## WB$_{2}$ in No. 166
PET-OMAD-S (machine-learned potential) results
volume: 9.4 Å³/atom
measured: WB2 (P6/mmm): volume 8.03 Å³/atom (diffraction)

## NiAg$_{3}$ in No. 221
HSE12s results
volume: 15.9 Å³/atom

## Sc$_{3}$Si in No. 221
mBEEF results
volume: 20.1 Å³/atom

## MgMn3STe3 in C2
DFT-PBEsol results
volume: 26.7 Å³/atom

## In$_{4}$As$_{2}$PSb in No. 82
sX-LDA results
volume: 28.4 Å³/atom

## TaNb$_{3}$Ni$_{2}$ in No. 38
PET-MAD-S 1.6 (machine-learned potential) results
volume: 15.5 Å³/atom

## LiRh$_{2}$In in No. 225
PBEsol+D3(BJ)-ATM results
volume: 14.1 Å³/atom

## hexagonal diamond Si in P63/mmc, +1.5% biaxial strain in the (10-10) plane
DFT (LDA) results
volume: 20.4 Å³/atom
measured: unstrained Si (Fd-3m): volume 20.02 Å³/atom (298 K, diffraction)

## Co2CuAl in I4/mmm
EAM (force field) results
volume: 12.5 Å³/atom

## Sr$_{2}$Ca$_{2}$SbBiO in No. 107, -2% [001] uniaxial strain
BLYP results
volume: 29.5 Å³/atom

## Zr$_{3}$ZnAl$_{2}$ in No. 123
DFT-HSE06 results
volume: 18.9 Å³/atom

## HgPbS$_{2}$ in No. 115
DFT-PBEsol results
volume: 29.8 Å³/atom

## Zn$_{2}$YSi$_{2}$ in No. 123
DFT (LDA) results
volume: 16.5 Å³/atom

## Pb2Si2CGe3 in Cm
DFT-r2SCAN results
volume: 22.8 Å³/atom

## SrCaSb$_{2}$N$_{2}$ in No. 6
DFT-PBEsol results
volume: 21.8 Å³/atom

## corundum-type In$_{2}$O$_{3}$ in No. 167, (11-20) biaxial strain, ε = +1.5%
DFT (LDA) results
volume: 12.8 Å³/atom
measured: unstrained In2O3 (R-3c): volume 12.61 Å³/atom (diffraction)

## MgTa$_{3}$B$_{8}$ in No. 191
DFT-PBEsol results
volume: 9.2 Å³/atom

## NaBeAs in No. 129
PET-OMat-S+D3(BJ) (machine-learned potential) results
volume: 16.5 Å³/atom
measured: NaBeAs (P63/mmc): volume 18.85 Å³/atom (diffraction)

## C15 NbCr2 in Fd-3m
SG4 results
volume: 13.5 Å³/atom
measured: volume 14.13 Å³/atom (diffraction)

## half-Heusler HfIrAs
PET-OMat-S (machine-learned potential) results
volume: 19.2 Å³/atom

## FeAl in Imma
DFT-r2SCAN results
volume: 12.7 Å³/atom
measured: FeAl (Pm-3m): volume 12.32 Å³/atom (diffraction)

## IrPt$_{5}$ in No. 10
DFT-PBEsol results
volume: 14.9 Å³/atom

## rhombohedral ZnIn$_{2}$S$_{4}$, (0001) biaxial strain, ε = +1.5%
r²SCAN+D3(BJ)-ATM results
volume: 23.1 Å³/atom
measured: unstrained ZnIn2S4 (R3m): volume 22.65 Å³/atom (diffraction)

## Ti$_{3}$GaC in No. 63, -2.4% [001] uniaxial strain
r²SCAN+SOC results
volume: 13.9 Å³/atom

## LiSrRhF$_{6}$ in No. 149
r²SCAN+SOC results
volume: 13.8 Å³/atom

## SrInN in P4/nmm
DFT-PBEsol results
volume: 20.3 Å³/atom

## Pb$_{2}$SSe in No. 141, 3 GPa
r²SCAN-L results
volume: 26.8 Å³/atom

## Fe2Al in P-3m1
GAM results
volume: 12.7 Å³/atom

## NaLiRaSnSe4 in I-4
DFT-PBEsol results
volume: 28.4 Å³/atom

## WAlN2 in P3m1
DFT-r2SCAN results
volume: 11.1 Å³/atom

## LiCa$_{2}$AgCl$_{6}$ in No. 146
PET-MAD-S 1.6 (machine-learned potential) results
volume: 24.6 Å³/atom

## LaY$_{2}$Tl$_{3}$S$_{3}$TeSe$_{2}$ in No. 8
DFT-r2SCAN results
volume: 29.8 Å³/atom